Computed values

CaClI [C2/m], +3% strain along the [001] axis, no transverse cell relaxation; PBEsol+D3 (remark: without LO-TO splitting); highest zone-center phonon frequency: 240 cm-1
TaAlAg<sub>4</sub> [F-43m]; PBEsol (remark: without LO-TO splitting); highest zone-center phonon frequency: 320 cm-1
YNiCuZn [R3m]; PBEsol (remark: without LO-TO splitting); highest zone-center phonon frequency: 248 cm-1
SrCrF<sub>6</sub> [P312], keeping the SrMoF<sub>6</sub> lattice; PBEsol+U (remark: without LO-TO splitting); highest zone-center phonon frequency: 577 cm-1
AlInSi2S6 [Cm], +2.4% uniaxial strain along [100], other dimensions held; MACE-MPA-0+D3(BJ) (machine-learned potential) (remark: without LO-TO splitting); highest zone-center phonon frequency: 502 cm-1
K<sub>2</sub>PF<sub>5</sub> [I4mm]; r2SCAN (remark: without LO-TO splitting); highest zone-center phonon frequency: 720 cm-1
Ti6In2N [P-3m1]; PBEsol (remark: without LO-TO splitting); highest zone-center phonon frequency: 575 cm-1
α-germanium telluride, [11-20], [1-100] shear strain component = +3.6%; PBEsol (remark: without LO-TO splitting); highest zone-center phonon frequency: 125 cm-1; vs measured: unstrained GeTe (rhombohedral, R3m): highest zone-centre phonon = 123 cm⁻¹ (A1 mode, Raman)
Na3Hg2In3Te8 [P-4], at 1.5 GPa; PBEsol (remark: without LO-TO splitting); highest zone-center phonon frequency: 201 cm-1
barium hexafluorostannate [Fm-3m], (001) biaxial strain, ε = +0.8%; PET-MAD-S 1.6 (machine-learned potential) (remark: without LO-TO splitting); highest zone-center phonon frequency: 588 cm-1
β-tin, uniaxial strain ε = -2.4% along [100]; HSE12s (remark: without LO-TO splitting); highest zone-center phonon frequency: 135 cm-1; vs measured: unstrained Sn (beta-Sn, body-centred tetragonal, I41/amd): highest zone-centre phonon = 125.1 cm⁻¹ (300 K, Raman scattering)
SrGeSeO<sub>6</sub> [P312]; SevenNet-l3i5 (machine-learned potential) (remark: without LO-TO splitting); highest zone-center phonon frequency: 671 cm-1
VSn<sub>3</sub>Se<sub>8</sub> [P2/m]; rVV10 (remark: without LO-TO splitting); highest zone-center phonon frequency: 227 cm-1
CdZn<sub>4</sub>SeTe<sub>4</sub> [R3m]; PBEsol (remark: without LO-TO splitting); highest zone-center phonon frequency: 218 cm-1
SrPdBi<sub>2</sub>O<sub>6</sub> [R3]; r2SCAN+D3(BJ)-ATM (remark: without LO-TO splitting); highest zone-center phonon frequency: 624 cm-1
LaPdAuZn [R3m]; HSE06 (remark: without LO-TO splitting); highest zone-center phonon frequency: 170 cm-1
omega-phase zirconium; HSE06 (remark: without LO-TO splitting); highest zone-center phonon frequency: 166 cm-1
GaAl<sub>2</sub>N<sub>3</sub> [P3m1], (0001) biaxial strain, ε = -1%; PBEsol (remark: without LO-TO splitting); highest zone-center phonon frequency: 784 cm-1
ScRhNiIn [F-43m]; HSEsol (remark: without LO-TO splitting); highest zone-center phonon frequency: 243 cm-1
cubic potassium tantalate, optimized from Pm-3m input geometry; r2SCAN (remark: without LO-TO splitting); highest zone-center phonon frequency: 531 cm-1; vs measured: highest zone-centre phonon = 838 cm⁻¹ (cubic perovskite, 295 K, infrared reflectance)
C15 NbCo<sub>2</sub>, uniaxial strain ε = +2% along [111]; r2SCAN (remark: without LO-TO splitting); highest zone-center phonon frequency: 354 cm-1
Ga2AsSb [P3m1]; r2SCAN (remark: without LO-TO splitting); highest zone-center phonon frequency: 256 cm-1
MgCdO<sub>2</sub> [I-42d], under an applied pressure of 12 GPa; r2SCAN (remark: without LO-TO splitting); highest zone-center phonon frequency: 637 cm-1
Cd<sub>8</sub>S<sub>6</sub>SeTe [R3m], uniaxial strain ε = +1% along [0001]; Stillinger-Weber (force field) (remark: without LO-TO splitting); highest zone-center phonon frequency: 373 cm-1